Calculated properties

## β-Pt<sub>3</sub>Nb, Pt 4f level, reference: platinum, in space group 225
r²SCAN results
Fermi-referenced E<sub>B</sub>: 71.79 eV
XPS chemical shift: 0.72 eV
core-level shift in the initial-state approximation: 0.27 eV
screening contribution to the core-level shift: 0.45 eV

## beta-tridymite SiO2 in P63/mmc, holes
HSE06+SOC results
300 K Seebeck coefficient when doped to 1e+18 carriers per cubic centimeter: 759 uV/K
300 K Seebeck coefficient when doped to 1e+19 carriers per cubic centimeter: 561 uV/K
300 K Seebeck coefficient when doped to 1e+20 carriers per cubic centimeter: 362 uV/K
300 K Seebeck coefficient when doped to 1e+21 carriers per cubic centimeter: 167 uV/K

## In<sub>2</sub>Zn<sub>2</sub>O<sub>5</sub> in #160
r²SCAN results
remark: signs depend on the cell's orientation
ionic contribution to the Pockels coefficient r<sub>33</sub>: 1.22 pm/V
ionic contribution to the Pockels coefficient r<sub>22</sub>: -0.25 pm/V
ionic contribution to the Pockels coefficient r<sub>13</sub>: 0.48 pm/V
ionic contribution to the Pockels coefficient r<sub>51</sub>: -0.02 pm/V

## SrAl2Si2O8 in P-3c1, at 600 K
r²SCAN results
frequency at 50% cumulative lattice thermal conductivity: 89 cm⁻¹
frequency at 90% cumulative lattice thermal conductivity: 426 cm⁻¹

## AgLaBaTe<sub>2</sub>S in #63, conduction-band electrons
r2SCAN+SOC results
900 K Seebeck coefficient when doped to 1e+18 carriers per cubic centimeter: -570 uV/K
900 K Seebeck coefficient when doped to 1e+19 carriers per cubic centimeter: -376 uV/K
900 K Seebeck coefficient when doped to 1e+20 carriers per cubic centimeter: -190 uV/K
900 K Seebeck coefficient when doped to 1e+21 carriers per cubic centimeter: -63 uV/K

## PbBa<sub>2</sub>O<sub>3</sub> in #2
r²SCAN results
remark: without LO-TO splitting
maximum zone-center phonon frequency (no LO-TO splitting): 527 cm⁻¹

## iodosyl trifluoride in #19
r2SCAN+rVV10 and r2SCAN results
second-order elastic constant C<sub>44</sub>: 26.1 GPa
second-order elastic constant C<sub>55</sub>: 12.6 GPa
second-order elastic constant C<sub>66</sub>: 18.4 GPa

## Sc4Hf3O12 in P-1
r²SCAN results
NN Hf–O separation: 2.04 Å
NN Sc–O separation: 2.05 Å

## Y2SiO4(CO3) in P-1, holes
HSE06+SOC results
remark: The holes are so heavy that they may hop rather than move in bands, which the calculation assumes
maximum S²σ/τ at 300 K: 10 ×10¹⁰ W/(m K² s)
maximum S²σ/τ at 600 K: 9.8 ×10¹⁰ W/(m K² s)
maximum S²σ/τ at 900 K: 9.0 ×10¹⁰ W/(m K² s)

## B2 NiSi in Pm-3m
r²SCAN results
remark: without LO-TO splitting
maximum zone-center phonon frequency (no LO-TO splitting): 241 cm⁻¹
lab value: NiSi (Pnma): highest zone-centre phonon 398 cm⁻¹ (film, Raman scattering at room temperature)

## SbAs2P in Pm, at 600 K
r2SCAN+rVV10 results
cubic force at classical thermal amplitudes (% of harmonic): 25
percent of heat-carrying phonon scattering due to four-phonon processes: 26
percentage contribution of tunneling to thermal conductivity: 2

## MoSrF<sub>6</sub> in #148
r2SCAN+U results
NN Mo–F separation: 1.97 Å
NN Sr–F separation: 2.42 Å